Calculated properties

We ran DD-r²SCANH on CaMg2Al2Se6 (#1) and found that its calculated smallest direct gap is 3.734 eV.
When Ag3VS3Se (#160) is calculated with HSE06, the calculated smallest direct gap is 1.908 eV and the direction-averaged hole mass mh (harmonic mean) is 0.702 m0.
When MgZn2In2Se6 (#1) (biaxially strained by -2% in the (100) plane) is calculated with revPBE0, the calculated smallest direct gap is 2.642 eV.
We ran LDA on Cs2BaCl2Br2 (I4/mmm) and found that its calculated smallest direct gap is 3.937 eV.
When Sc2FeRuIn2 (Amm2) (+3.6% uniaxial strain along [100], other dimensions held) is calculated with HSE06, the calculated smallest direct gap is 0.823 eV, the strain energy is 15.90 meV atom⁻¹ and the uniaxial stress (tension positive) is 7.668 GPa.
When Na3InP2 (Ibam) (-2% biaxial strain in the (001) plane) is calculated with DSH, the calculated smallest direct gap is 1.848 eV. Experimentally, unstrained Na3InP2 (P21/c) has a band gap of 1.37 eV (powder, UV-Vis reflectance).
When Ga2SeTe2 (#44) (pressure: 8 GPa) is calculated with LDA (remark: doubtful: the gap is so narrow that the bands may be crossed or inverted), the calculated smallest direct gap is 0.261 eV. Measurements on Ga2SeTe2 (defect zincblende with ordered vacancy planes, F-43m) at ambient pressure find a band gap of 1.22 eV (optical transmission and reflectance).
When Ca3SeC3 (#65) (uniaxial [010] strain of +1.5%) is calculated with DSH, the calculated smallest direct gap is 1.521 eV.
We ran HSE06 on Ga7N3Sb4 (#146) and found that its calculated smallest direct gap is 0.806 eV.
When chalcopyrite ZnSnAs2 (#122) is calculated with HSE06, the calculated smallest direct gap is 0.663 eV. Measurements on it find a band gap of 0.73 eV.
We ran B3PW91 on GeSbO2I (#107) and found that its calculated smallest direct gap is 3.024 eV.
When CdI2-type HfS2 (pressure: 2 GPa) is calculated with HSE06+D3, the calculated smallest direct gap is 2.718 eV.
When ordered In0.5Al0.5As0.75Sb0.25 (#38) is calculated with HSE06, the calculated smallest direct gap is 0.597 eV.
We ran PBEsol on LiMg2NS (P4/mmm) and found that its calculated smallest direct gap is 2.201 eV.
When Cd2Mg2S3Se (Pmm2) is calculated with DD-PBE0, the calculated smallest direct gap is 3.172 eV.
We ran HSE06 on Sn2GeSTe2 (#156) (pressure: 4 GPa) and found that its calculated smallest direct gap is 0.290 eV.
When Ca2HgO2Cl2 (C2/m) is calculated with r²SCAN-L, the calculated smallest direct gap is 3.544 eV.
When Ca6ZrSe8 (Fm-3m) (at 2 GPa) is calculated with PBEsol, the calculated smallest direct gap is 1.431 eV.
We ran v2-sregTM on Ag2YBiTe4 (P2/m) (remark: doubtful: the gap is so narrow that the bands may be crossed or inverted) and found that its calculated smallest direct gap is 0.670 eV.
When LiTaPtZn (F-43m) is calculated with GW (G0W0 from r²SCAN), the calculated smallest direct gap is 1.681 eV.
When SiSe (#36) is calculated with N12-SX, the calculated smallest direct gap is 1.143 eV.
We ran PBEsol on ordered In0.25Ga0.25Al0.5Sb0.75As0.25 (#8) and found that its calculated smallest direct gap is 0.525 eV.
When Tl2HSBr (P4mm) is calculated with HSE06, the calculated smallest direct gap is 2.337 eV and the direction-averaged hole mass mh (harmonic mean) is 0.410 m0.
We ran HSE12 on BaMgC4 (#65) (same cell size and shape as CaMgC4) and found that its calculated smallest direct gap is 2.622 eV.
We ran B1WC on Ba3Zr2PbO9 (#164) (biaxially strained by -2.25% in the (0001) plane) and found that its calculated smallest direct gap is 4.853 eV.
When CsKTe (#216) is calculated with WC, the calculated smallest direct gap is 2.216 eV.
We ran PBEsol on Mg3BN3 (P4/mmm) (+2% biaxial strain in the (001) plane, other dimensions held) (remark: doubtful: the gap is so narrow that the bands may be crossed or inverted) and found that its calculated smallest direct gap is 0.305 eV.
When ZnGeO3 (#51) is calculated with rVV10, the calculated smallest direct gap is 0.705 eV.
We ran HSE06 on Ga5AlSb6 (#25) and found that its calculated smallest direct gap is 0.958 eV.
We ran HSE06 on ordered MgSe0.4Te0.6 (#119) (uniaxial [001] strain of -0.8%) and found that its calculated smallest direct gap is 3.070 eV.
We ran r²SCAN+D3(BJ) on ordered CuGa0.5Al0.5Se2 (#82) (strained +1.8% in shear between [110] and [001]) and found that its calculated smallest direct gap is 1.054 eV.
We ran LDA on PbLaAgSeTe2 (#63) and found that its calculated smallest direct gap is 1.031 eV.